crystal & symmetry & lab value & method & result \\
\hline
Ir$_9$PdW$_2$ & P4/mmm, tetragonal & - & r2SCAN meta-GGA & energy of formation -0.22 eV per atom \\
CrK$_3$S$_3$ & C2/m, monoclinic & - & r²SCAN+rVV10 shifted to the HSE06 gap & calculated onset above band gap 0.01 eV; onset of direct absorption at 10 per μm 1.25 eV; direct absorption at 589 nm 1.3 per μm; efficiency of an ideal solar cell 0.5 μm thick by direct absorption 28.1 % \\
Mg4Pt5Sn6 & R3m & - & r2SCAN meta-GGA & width of hyperbolic range 0.00 eV; mean interband ε2 from 800 to 2500 nm 31 \\
Al$_2$Fe$_3$La & P6/mmm, hexagonal & - & r2SCAN meta-GGA & volume 16.8 Å³ per atom \\
GaInSTe$_3$Zn & P1, triclinic & - & r²SCAN+rVV10 & quadrupole coupling size (In) 36.1 MHz; highest NQR line (In) 5.91 MHz; field gradient Vzz (Ga) 1.30 ×10²¹ V/m²; field gradient's asymmetry (Ga) 0.54; quadrupole coupling size (Ga) 5.38 MHz; highest NQR line (Ga) 2.82 MHz \\
NSn$_2$Ti$_4$ & Pbam, orthorhombic & - & r2SCAN meta-GGA & interband ε2 (0.5 eV) 37; interband ε2 (0.75 eV) 25; interband ε2 (1 eV) 24; interband ε2 (1.25 eV) 24; interband ε2 (1.5 eV) 28; interband ε2 (2 eV) 19 \\
AsCu$_4$P$_3$Sr$_2$ & P$\bar{4}$m2, tetragonal & - & r2SCAN meta-GGA & elastic constant (C11) 133 GPa; elastic constant (C12) 65.1 GPa; elastic constant (C13) 70.8 GPa; elastic constant (C33) 142 GPa; elastic constant (C44) 63.0 GPa; elastic constant (C66) 37.9 GPa \\
FeO$_8$Se$_2$Tl & R$\bar{3}$, rhombohedral & - & r²SCAN+U & volume 15.2 Å³ per atom \\
CrNbO$_4$ & I4$_1$md, tetragonal & CrNbO4 (alloy, P42/mnm): band gap 2.39 eV (UV-vis diffuse reflectance) & HSE06 hybrid DFT & calculated least direct gap 3.61 eV \\
Ag$_2$Ba$_2$Ca$_3$ & C2/m, monoclinic & - & r2SCAN meta-GGA & mean Bader basin volume (Ba) 40.0 Å³; mean Bader basin volume (Ca) 28.0 Å³; mean Bader basin volume (Ag) 53.9 Å³ \\
Ca$_2$F$_8$Pb & C2/m, monoclinic & - & r²SCAN + spin-orbit coupling & valence spin splitting 0.00 meV; valence spin splitting coefficient α 0.00 eV Å; conduction spin splitting 0.00 meV; conduction spin splitting coefficient α 0.00 eV Å \\
Bi$_3$HfTi$_3$ & R$\bar{3}$, rhombohedral & - & r2SCAN meta-GGA & field gradient Vzz (Hf) 14.4 ×10²¹ V/m²; field gradient's asymmetry (Hf) 0.00; quadrupole coupling size (Hf) 1175 MHz; highest NQR line (Hf) 252 MHz; field gradient Vzz (Ti) 3.79 ×10²¹ V/m²; field gradient's asymmetry (Ti) 0.78 \\
AuGe$_4$Rh$_3$ & Pm, monoclinic & - & r2SCAN meta-GGA & colour CIELAB (L*) 78; colour CIELAB (a*) -1; colour CIELAB (b*) 2; colour CIELAB (C*) 2 \\
In$_2$NbSe$_6$Ta$_2$ & R32, rhombohedral & - & r2SCAN meta-GGA & plasma frequency 1.97 eV; rms Fermi velocity 3.49 ×10⁵ m/s; resistivity times mean free path 45.5 ×10⁻¹⁶ Ω m²; lowest plasma frequency 0.55 eV; highest plasma frequency 2.38 eV; resistivity times mean free path along best axis 31.3 ×10⁻¹⁶ Ω m² \\
OsAsTe & P21/c & - & r2SCAN meta-GGA & mean Bader basin volume (Os) 18.2 Å³; mean Bader basin volume (As) 18.2 Å³; mean Bader basin volume (Te) 23.9 Å³ \\
B$_2$InZr$_2$ & Cmmm, orthorhombic & - & r2SCAN meta-GGA & reflectance (450 nm) 52 %; reflectance (550 nm) 53 %; reflectance (633 nm) 52 %; reflectance (650 nm) 52 % \\